Simulation summary

Compound, Symmetry, measured, Theory, Remark, Result
LiSiB, "P6_3mc, #186", -, r²SCAN, -, density 2.45 g/cm3; energy relative to competing phases 109 meV atom⁻¹; cohesive energy 4.25 eV atom⁻¹
KSbF6, "R-3, #148", -, r²SCAN, -, magnetic moment 0.00 Bohr magnetons per atom
ordered Ta0.5Nb0.5B, "Amm2, #38", -, PBE, -, volume per atom 11.4 Å3/atom
KVBr3, "Pnma, #62", -, r²SCAN, -, site magnetic moment (max.) 2.51 μB; net magnetization 0.00 T; FM stabilisation energy against the most favourable competing order -91 meV per magnetic atom
FeGa3O6, Pm, -, r²SCAN, -, ΔHf -1.91 eV atom⁻¹
Ra2BiTe, "C2/m, #12", -, r2SCAN+rVV10, -, volume per atom 46.0 Å3/atom
NaTa(BO3)2, R-3, -, HSE06, -, theoretical bandgap energy 5.72 eV
wolframite-type FeNbO4, -, -, r²SCAN, -, density 5.41 g/cm3; energy relative to competing phases -1 meV atom⁻¹; cohesive energy 6.13 eV atom⁻¹
Cs7I6, "R-3, #148", -, r²SCAN, -, ΔHf -1.62 eV atom⁻¹
La2CdSn2, "P4/m, #83", -, PBEsol, -, volume per atom 28.7 Å3/atom
AgV3S6, "P31m, #157", -, r²SCAN, the magnetic order is undecided, magnetic moment 0.40 Bohr magnetons per atom
BaZnAlF7, I4mm, -, r2SCAN+rVV10, -, density 5.06 g/cm3; energy relative to competing phases 235 meV atom⁻¹; cohesive energy 4.82 eV atom⁻¹
RbFeO2, "Ima2, #46", -, r2SCAN+U, -, maximum altermagnetic splitting ΔE_max 0.25 eV; avg. altermagnetic splitting ΔE_avg 0.043 eV; E(lowest non-altermagnetic order) − E(lowest altermagnetic order) 81.9 meV per magnetic atom
CuAu-type MgIn, -, -, PBE, -, density 4.90 g/cm3; energy relative to competing phases -24 meV atom⁻¹; cohesive energy 2.00 eV atom⁻¹; D(EF) 0.41 per eV per atom
Tb2O2ICl, "P4mm, #99", -, optB86b-vdW, -, volume per atom 20.5 Å3/atom
LaMoO4Br, "P-1, #2", -, r²SCAN, -, density 4.52 g/cm3; energy relative to competing phases 16 meV atom⁻¹; cohesive energy 5.85 eV atom⁻¹
CuCoO2(OH)2, Pm, -, r2SCAN+rVV10, -, site magnetic moment (max.) 0.90 μB; net magnetization 0.00 T; FM stabilisation energy against the most favourable competing order -29 meV per magnetic atom
LiZnSb, "F-43m, #216", -, HSE06, -, theoretical bandgap energy 1.12 eV
Na2SnGe2O7, "C2/c, #15", -, r²SCAN, -, ΔHf -1.91 eV atom⁻¹
MnSb2O6, "P-31m, #162", "saturation moment per atom 0.5444 μB (powder, in a saturating field, 2.4 K, pulsed-field magnetisation up to 25 T)", r2SCAN+rVV10, -, magnetic moment 0.00 Bohr magnetons per atom
CrWO3, R-3, -, r2SCAN+U, -, ΔHf -1.98 eV atom⁻¹
N2H3I3, "P2_1/m, #11", N2H3I3 (Pnma): density 3.5 g/cm³ (single crystal), r2SCAN+D4, -, density 4.12 g/cm3; energy relative to competing phases 401 meV atom⁻¹
MgV2O4, "P2_1/c, #14", -, PBE+U, -, theoretical min. direct gap 1.69 eV
Mn3Co, "Immm, #71", -, r²SCAN, -, ΔHf -0.12 eV atom⁻¹